We ran r2SCAN on monoclinic Mg4CdSe3Te2 (Cm) and found that its volume is 29.4 Å³/atom.
When orthorhombic cobalt monoboride (CoB) (Pnma) is calculated with HSE06, the shear modulus (Hill average) is 178.6 GPa, the Young's modulus (Hill average) is 456.5 GPa, the Poisson's ratio (Hill average) is 0.278, the longitudinal speed of sound in a polycrystal is 8.628 km/s, the transverse speed of sound in a polycrystal is 4.782 km/s and the elastic Debye temperature is 813.3 K. When it is measured, the Debye temperature is 696 K (calorimetric, low-temperature specific heat).
We ran r2SCAN on rhombohedral niobium diboride (NbB2) (R-3m) and found that its density of states within about 0.2 eV of the Fermi level is 0.116 states/eV per atom.
When orthorhombic In2AlCu3Y3 (Ama2) is calculated with BEEF-vdW (remark: doubtful: it includes the strain energy of another functional's geometry), the energy relative to the Amm2 order with 67% unlike pairs is 5.702 meV/atom.
When orthorhombic BiCa2PO6 (Cmc2_1) is calculated with HSE06, the computed smallest direct gap is 4.755 eV.
We ran HSE06 on AgCd2AlSe4 (Cm) (+3% uniaxial strain along [100]) and found that its lattice constant a is 15.93 Å, its lattice constant b is 4.153 Å, its lattice constant c is 7.443 Å, its density is 5.148 g/cm³, its mean distance to the nearest neighbour is 2.507 Å and its shortest distance from Cd to its first shell of neighbours is 2.580 Å.
When AlB2-type tantalum diboride (P6/mmm) (-1.5% uniaxial strain along [0001]) is calculated with PBEsol, the volume is 9.0 Å³/atom. As measured, unstrained TaB2 (P6/mmm) has a volume of 8.93 Å³/atom (diffraction).
We ran r2SCAN+SOC on orthorhombic Au5CaSi2 (Immm) (+1% uniaxial strain along [010]) and found that its density of states within about 0.2 eV of the Fermi level is 0.302 states/eV per atom.
When orthorhombic AuPd4Fe (Pmmm) (spins parallel) is calculated with mBEEF, the largest spin moment on one atom is 3.436 μB.
We ran PET-OMat-S+D3(BJ) (machine-learned potential) on InSeBr (P3m1) and found that its volume is 28.0 Å³/atom.
When orthorhombic Cu2Ta (Immm) is calculated with PBEsol, the volume is 13.6 Å³/atom.
We ran SevenNet-l3i5 (machine-learned potential) on tetragonal Pt2ZrSi2 (I4/mmm) and found that its formation energy is -0.85 eV/atom.
We ran r2SCAN+D3(BJ) on monoclinic Se3S2 (Cc) and found that its electron effective mass is 0.76 m_e.
We ran r2SCAN on rhombohedral SnFe4Hf3 (R-3m) and found that its formation energy is -0.08 eV/atom.
We ran r2SCAN+D3(BJ) on orthorhombic TiBr2I2 (Cmmm) (+5.4% shear strain between [001] and [100]) and found that its hole mass (harmonic mean over directions) is 1.226 m_e, its energy relative to the unstrained cell is 2.080 meV/atom and its shear stress is 0.376 GPa.
When orthorhombic Bi2SbSe4 (Imma) (on the lattice of Bi2SbTe4) is calculated with r2SCAN, the computed band gap is 0.00 eV.
We ran mBJ on Ag3AsSe3 (R3c) (+0.75% biaxial strain in the (0001) plane) and found that its electron effective mass is 0.47 m_e.
When Sc8SnP6 (R-3) (at 1.5 GPa) is calculated with r2SCAN, the density of states within about 0.4 eV of the Fermi level is 0.558 states/eV per atom, the shear modulus (Hill average) is 37.67 GPa, the Young's modulus (Hill average) is 94.83 GPa, the elastic constant C11 is 113.6 GPa, the elastic constant C12 is 46.67 GPa and the elastic constant C13 is 46.10 GPa.
When monoclinic NiMnCoFe (P2/m) is calculated with PBEsol (remark: not the ground state), the volume is 10.4 Å³/atom.
When monoclinic PdRb2SSe (Cm) is calculated with PET-MAD-S 1.6 (machine-learned potential), the volume is 27.9 Å³/atom.
When monoclinic Ti2In2O7 (C2/m) (+1% biaxial strain in the (001) plane) is calculated with r2SCAN, the energy relative to the unstrained cell is 1.610 meV/atom and the mean in-plane stress, positive in tension is 2.071 GPa.
We ran PET-OMat-S (machine-learned potential) on orthorhombic Ru4OsCrV6 (Immm) and found that its formation energy is -0.26 eV/atom.
When Ti2C (P-3m1) is calculated with HSEsol, the density of states within about 0.2 eV of the Fermi level is 0.412 states/eV per atom and the mean Fermi velocity is 4.022 10⁵ m/s.
When zinc-blende mercury(II) sulfide is calculated with MS2, the volume is 26.3 Å³/atom. Experiment gives HgS (F-43m) a volume of 25.05 Å³/atom (diffraction).
We ran r2SCAN+rVV10 on tetragonal Cu2Ge (P4/nmm) (remark: doubtful: it includes the strain energy of another functional's geometry) and found that its energy relative to the Fm-3m structure is -88.64 meV/atom.
When orthorhombic CuGaBaS3 (Cmcm) is calculated with PET-MAD-S 1.6 (machine-learned potential), the bulk modulus is 62 GPa.
When tetragonal PbTi7 (I4/mmm) is calculated with PET-MAD-S 1.6 (machine-learned potential), the shear modulus (Hill average) is 32.24 GPa, the Young's modulus (Hill average) is 86.44 GPa, the elastic constant C11 is 104.3 GPa, the elastic constant C12 is 85.03 GPa, the elastic constant C13 is 78.12 GPa and the elastic constant C33 is 124.2 GPa.
When rhombohedral FeIn2BiO6 (R3) is calculated with r2SCANh (remark: not the ground state), the volume is 12.8 Å³/atom.
We ran WC on a sheet of TaS2 (+2.4% uniaxial strain in its plane, at right angles to a shortest lattice vector) and found that its density of states within about 0.2 eV of the Fermi level is 0.793 states/eV per atom.
We ran PBEsol on monoclinic Al9Cu2 (P2_1/c) and found that its volume is 15.6 Å³/atom.
We ran PBEsol on triclinic Mg4SiGe3P2As6 (P1) (+0.75% uniaxial strain along [001]) and found that its hole mass (harmonic mean over directions) is 0.198 m_e, its energy relative to the unstrained cell is 0.252 meV/atom and its uniaxial stress, positive in tension is 0.465 GPa.
We ran HSEsol on rhombohedral Cu2Se3 (R-3m) and found that its density of states within about 0.2 eV of the Fermi level is 0.493 states/eV per atom.